Computed values

According to GGA-PBEsol, ScBN2 in P3m1 has a formation energy per atom of -0.8 eV/atom.
According to GGA-PBEsol, CdAlZr4 in P-6m2, hexagonal has a formation energy per atom of -0.2 eV/atom.
According to GGA-PBEsol, MoWO6 in P4mm, tetragonal has a formation energy per atom of -2.1 eV/atom.
According to MACE-MPA-0 (machine-learned potential), Sn3C in R3m, rhombohedral has a formation energy per atom of 0.5 eV/atom.
According to DFT-LDA, GaAuBr4 in Cmmm, orthorhombic (remark: doubtful: it includes the strain energy of another functional's geometry) has a formation energy per atom of -0.7 eV/atom.
At the GGA-PBE level, CdCoLa4 in F-43m, cubic shows a formation energy per atom of -0.2 eV/atom.
According to MACE-MPA-0 (machine-learned potential), HfTaV2Si4 in Pmmm has a formation energy per atom of -0.3 eV/atom.
According to PBE+D3(BJ), Zr3TaS8 in P2/m has a formation energy per atom of -1.5 eV/atom.
At the GGA-PBEsol level, Al2GaInSe6 in Cm, monoclinic (remark: doubtful: it includes the strain energy of another functional's geometry) shows a formation energy per atom of -0.6 eV/atom.
At the BLYP level, AuLiTe in P63/mmc, hexagonal (remark: doubtful: it relaxed to a cell whose proportions differ from the given one's by over 8%) shows a formation energy per atom of -0.5 eV/atom.
According to r²SCAN, NaW2O6 in Fm-3m (remark: doubtful: it includes the strain energy of another functional's geometry) has a formation energy per atom of -2.3 eV/atom.
According to SevenNet-l3i5 (machine-learned potential), NbAg in Pmma has a formation energy per atom of 0.3 eV/atom.
At the GGA-PBE level, In5Ga2P4As3 in R3m shows a formation energy per atom of -0.2 eV/atom.
At the optB86b-vdW level, TiHfN2 in P3m1, trigonal (remark: doubtful: it includes the strain energy of another functional's geometry) shows a formation energy per atom of -2.0 eV/atom.
At the GGA-PBE level, Sm3Co4Si16 in I4/mmm shows a formation energy per atom of -0.4 eV/atom.
According to PW91, Ta4Li5O8 in F-43m, cubic (remark: doubtful: it includes the strain energy of another functional's geometry) has a formation energy per atom of -2.0 eV/atom.
At the PET-MAD-S 1.6 (machine-learned potential) level, MoZr2N3 in P-3m1, trigonal shows a formation energy per atom of -1.4 eV/atom.
According to GGA-PBEsol, AlFe3B in Pm-3m, cubic has a formation energy per atom of -0.2 eV/atom.
At the r²SCAN level, Ta2AgLiO6 in R3, rhombohedral (remark: doubtful: it includes the strain energy of another functional's geometry) shows a formation energy per atom of -2.5 eV/atom.
At the r2SCAN+D4 level, Cu3AgO2 in R-3m, rhombohedral (remark: doubtful: it includes the strain energy of another functional's geometry) shows a formation energy per atom of -0.4 eV/atom.
At the GGA-PBE level, silicon carbide in P63mc, hexagonal (started as P63mc (form 1)) shows a formation energy per atom of -0.3 eV/atom. As measured, SiC (β, cubic, F-43m) has a formation enthalpy of -65.3 kJ/mol (298 K).
At the GGA-PBE level, SnNiN2 in P3m1, trigonal shows a formation energy per atom of 0.5 eV/atom.
At the PBE+U level, FeNaRb2F6 elpasolite shows a formation energy per atom of -3.0 eV/atom.
At the GGA-PBEsol level, ZnPbTe2 in R-3m, rhombohedral shows a formation energy per atom of -0.2 eV/atom.
According to PET-OMAD-S (machine-learned potential), GaSc2N3 in P3m1 has a formation energy per atom of -1.3 eV/atom.
According to DFT-LDA, boron nitride in Fmm2, orthorhombic has a formation energy per atom of -1.5 eV/atom. Experiment gives BN (phase not stated) a formation enthalpy of -1.31 eV/atom (298 K).
At the PET-MAD-S 1.6+D3(BJ) (machine-learned potential) level, BiTeCl in P63mc shows a formation energy per atom of -0.7 eV/atom. Experimentally, BiTeCl (P63mc) has a formation enthalpy of -165 kJ/mol (give or take 0.023, at 298 K, from vapour pressures).
At the GGA-PBE level, Tm9Co5Si8 in Immm shows a formation energy per atom of -0.7 eV/atom.
According to GGA-PBE, Zn4MnS5 in P63mc, hexagonal has a formation energy per atom of -0.8 eV/atom.
At the GGA-PBE level, CrMnO2 in I41/amd, tetragonal shows a formation energy per atom of -1.1 eV/atom.
At the PET-MAD-S 1.6 (machine-learned potential) level, Ga2In4As3Sb3 in P3m1, trigonal shows a formation energy per atom of -0.2 eV/atom.
At the rev-vdW-DF2 level, Ti3Ge in Pm-3n, cubic (remark: doubtful: it includes the strain energy of another functional's geometry) shows a formation energy per atom of -0.4 eV/atom.